formula, space group, system, theory, remark, me* [m_e], lab value
GaAlSb2, Cm, "ε_[001] = +1.6%, uniaxial", LDA, doubtful: the gap is so narrow that the bands may be inverted, 0.07, -
Ti3N2O3, Cm, +1% biaxial strain in the (010) plane, r2SCAN, -, 0.95, -
SnSiGe2O8, P-1, -, MS2, -, 0.25, -
Sc2In2Al3N7, R3m, "-3% (0001) biaxial strain, out-of-plane dimension fixed", r2SCAN, -, 0.55, -
orthorhombic barium indate, -, -, WC, -, 0.24, -
MgInAlO4, Imma, -, PBEsol, -, 0.30, -
cuprite (cuprous oxide), -, -, r²SCAN+D4, -, 0.90, "electron mass = 0.985 m_e (cuprite, time-resolved cyclotron resonance)"
GaAlN2, P3m1, "+2% strain along [1-100], no Poisson relaxation", PBEsol+D3, -, 0.22, -
HfSn3S8, R-3m, "ε_[1-100] = -1%, uniaxial", PBE, -, 0.42, -
Sr2HfSnO6, Fm-3m, -, PBEsol, -, 0.34, -
Mg2ZrTiO6, Amm2, -, RPBE, -, 0.53, -
SnSi3O8, C2/m, external pressure of 6 GPa, WC, -, 0.40, -
Ge2Bi2SeTe4, Cm, -, PBEsol, doubtful: the gap is so narrow that the bands may be inverted, 0.34, -
GeBi4Te7, P-3m1, "+3% (0001) biaxial strain, out-of-plane dimension fixed", rev-vdW-DF2, -, 0.12, "GeBi4Te7 (P-3m1): electron mass = 0.27 m_e (298 K, conductivity mass, strongly degenerate n-type, plasma-edge reflectivity)"
BiInS2Te, Imm2, external pressure of 1 GPa, PBE, doubtful, 0.70, -
SrPbTiSnO6, R3m, -, GLLB-SC, -, 0.49, -